Calculations on ordered Sn0.75Ge0.25Se (space group P4/mmm, no. 123) with PET-OMAD-S (machine-learned potential) yield a volume of 25 Å³ per atom. Calculations on rock-salt MgS (space group Fm-3m) with AM05 yield a mean electronic relative permittivity of 5.449, a long-wavelength refractive index (mean over directions) of 2.334 and a birefringence (extraordinary less ordinary index) of 0.000. Experimentally, MgS (Fm-3m) has an electronic permittivity of 5.1 (rock salt) and a refractive index of 2.271 (B1, at 589 nm). With HSE06@PBE, we obtain for AgGaCl2Br2 (space group C2/m, no. 12) a theoretical smallest direct gap of 2.623 eV. With HSE06@PBE, we obtain for NaZnCO3F (space group P-6m2, no. 187) a theoretical band gap of 3.9 eV. With PET-OMat-S (machine-learned potential), we obtain for Y3Sc4N7 (space group C2/m) a volume of 13 Å³ per atom. With DFT-PBEsol, we obtain for VO2 (space group Pnma, no. 62) a largest spin moment on one atom of 1.022 μB. Calculations on GaAlPSb (space group Pmm2, no. 25) with r2SCAN+D3(BJ) yield a volume of 24 Å³ per atom. With PBE+D3(BJ), we obtain for HfS3 (space group P21/m, no. 11) a lowest optical phonon at the zone centre (negative if imaginary) of 72.79 cm⁻¹. Calculations on SrFe2TiO6 (space group R3, no. 146) with MACE-MPA-0 (machine-learned potential) yield a volume of 12 Å³ per atom. With rev-vdW-DF2, we obtain for NbOCl3 (space group P42/mnm) a volume of 23 Å³ per atom. Measurements on NbOCl3 (P42/mnm) find a volume of 23.40 Å³/atom (diffraction). With MS2, we obtain for NiAs-type MnSb (AFM, alternating (0001) planes) a net magnetic moment of 0.0 μB per atom. In experiments on MnSb (NiAs type, P63/mmc), the saturation moment per atom is 1.75 μB (extrapolated to 0 K). With revPBE, we obtain for HfGeN2 (space group P4/mmm, no. 123) an elastic Debye temperature of 423.0 K.